formula, symmetry, system, theory, calculated smallest direct gap [eV], observed
β-cristobalite SiO2, I-42d, -, HSE06@PBE, 7.723, "SiO2 (P42/mnm): optical gap = 8.75 eV (single crystal, 290 K, optical absorption threshold)"
NaNGeO, R3m, -, PBEsol, 0.510, -
GaBNP, P3m1, +3% biaxial (0001) strain at constant perpendicular cell length, revPBE, 0.379, -
calcium magnesium nitride, P-3m1, ε_biax = -1.6% in the (0001) plane, HSE06, 3.424, "unstrained CaMg2N2 (P-3m1): band gap = 3.25 eV (powder, optical reflectance)"
beryllium monoxide, P42/mnm, -, LDA, 7.301, BeO (P63mc): band gap = 10.6 eV
antifluorite Rb2Te, Fm-3m, -, r2SCAN+D4, 2.511, -
rock-salt barium monotelluride, Fm-3m, -, PBE, 2.004, -
K2Pt, Fm-3m, -, PBEsol, 1.453, -
rutile tin(IV) oxide, P42/mnm, ε_biax = -1% in the (001) plane, PBE, 0.714, "unstrained SnO2 (rutile, P42/mnm): band gap = 3.8 eV (powder, UV-vis-NIR diffuse reflectance)"
rock-salt calcium monoselenide, Fm-3m, P = 6 GPa, GW (G0W0 from PBE), 4.362, "CaSe (NaCl type, Fm-3m) at ambient pressure: smallest direct gap = 4.9 eV (single crystal, 2 K, direct gap at X point)"
Al2GaBN4, I-42m, ε_biax = -0.8% in the (100) plane, HSE06@PBE, 4.287, -
LaYO3, P3m1, at 6 GPa, PBE0, 6.730, -
sphalerite-type cadmium(II) telluride, -, -, GW (G0W0 from PBE), 1.447, band gap = 1.44 eV (298 K)
silver tetraiodomercurate(II), P-42m, -, LDA, 1.070, "Ag2HgI4 (I-4): band gap = 2.45 eV (nanostructure, diffuse reflectance)"
wurtzite zinc monoxide, -, +1.6% biaxial (0001) strain at constant perpendicular cell length, PBEsol, 0.654, unstrained ZnO (P63mc): band gap = 3.2 eV (bulk)
cuprite dicopper oxide, -, P = 5 GPa, WC, 0.610, "Cu2O (cuprite, Pn-3m) at ambient pressure: band gap = 2.2 eV"
AlBP2, P3m1, -, PBEsol, 1.228, -
wurtzite CdSe, P63mc, -, HSE06, 1.635, band gap = 1.74 eV (300 K)
ordered In0.5Al0.5P, P-4m2, [100] axis strained uniaxially by -3.6%, HSE06@PBE, 2.296, "In0.5Al0.5P (zincblende random alloy, F-43m): smallest direct gap = 2.6 eV (film, low-temperature optical absorption)"
FeAs2, Pnnm, at 10 GPa, PBEsol, 0.527, -
copper indium oxide, P63/mmc, constrained to the CuGaO2 lattice, HSE06, 3.506, -
K2PdBr4, P4/mmm, +2% uniaxial strain along [001], PBEsol0, 3.223, "unstrained K2PdBr4 (P4/mmm): optical gap = 1.82 eV (single crystal, 8 K, optical absorption)"
Al2YInN4, I-4, -, PBEsol, 2.164, -
ScAlN2, P3m1, -, rev-vdW-DF2, 3.197, -